DFT results

Within PET-OMat-S (machine-learned potential), MnCrIr2 (space group P2/m) is found to have a volume of 13 Å³/atom.

Hg₂Cd₃S₄Te (space group R3m) was studied in r2SCAN, where its volume equals 27 Å³/atom.

Experiment gives unstrained BaSi2 (P-3m1) a volume of 25.20 Å³/atom (diffraction). trigonal BaSi2 (space group P-3m1) (+0.8% uniaxial strain along [11-20]) was studied in vdW-DF-C09, where its volume equals 25 Å³/atom.

Pt₁₀PbGe (space group Pmmm) was studied in r²SCAN+rVV10, where its volume equals 16 Å³/atom.

Ti₆Fe₅Al (space group Immm) (at 8 GPa) was studied in r2SCAN, where its volume equals 13 Å³/atom.

Sc2GeO4 (space group R-3m) (at 3 GPa) was studied in r2SCAN, where its volume equals 12 Å³/atom.

Pb₂SnTiO₆ (space group R3m) was studied in PBEsol, where its volume equals 13 Å³/atom.

Ni₂AgCuAl₆ (space group P3m1) was studied in MACE-MPA-0 (machine-learned potential), where its volume equals 15 Å³/atom.

hafnium indium carbide MAX phase was studied in PET-OMat-S (machine-learned potential), where its volume equals 18 Å³/atom.

Within r2SCAN, La₂AsSe (space group Pmmn) is found to have a volume of 29 Å³/atom.

BaRu₂Ge₂ (space group Fddd) (at 1.5 GPa) was studied in BEEF-vdW, where its volume equals 22 Å³/atom.

SmB₅C (space group P4mm) (biaxially strained by -0.5% in the (001) plane) was studied in PBEsol, where its volume equals 9 Å³/atom.

Within GFN1-xTB (tight binding), InGaP2 (space group P3m1) (-1.5% biaxial strain in the (0001) plane) is found to have a volume of 24 Å³/atom.

Within SOGGA, Ta₃Nb₃In₂ (space group I4mm) is found to have a volume of 18 Å³/atom.

Within PBEsol, Ir₄Pd₅ (space group I4/mmm) is found to have a volume of 15 Å³/atom.

Within vdW-DF2, Hf₂TaVS₈ (space group P3m1) is found to have a volume of 23 Å³/atom.

Sr₂TaO₄ (space group I4/mmm) was studied in PBEsol, where its volume equals 14 Å³/atom.

In the lab, SnS (Pnma) shows a volume of 24.31 Å³/atom (diffraction). tin monosulfide (space group P6₃/mmc) was studied in mBEEF, where its volume equals 25 Å³/atom.

Within PET-OMat-S (machine-learned potential), Mg₃InTe₄ (space group Cmmm) is found to have a volume of 28 Å³/atom.

Within PBEsol, Ni5AgCu4Sb2 (space group Cm) is found to have a volume of 13 Å³/atom.

Within BEEF-vdW, TaWSSe₃ (space group P-3m1) (at 8 GPa) is found to have a volume of 19 Å³/atom.

Experimentally, unstrained HfSiO4 (I41/amd) has a volume of 10.73 Å³/atom (diffraction). Within PBEsol, hafnium silicate (space group I4₁/amd) (uniaxial strain ∥ [110]: -0.75%) is found to have a volume of 11 Å³/atom.

ZrWGe (space group P4/nmm) was studied in r2SCAN, where its volume equals 18 Å³/atom.

Within GFN1-xTB (tight binding), SnSi₄C₃Ge₂ (space group Imm2) is found to have a volume of 16 Å³/atom.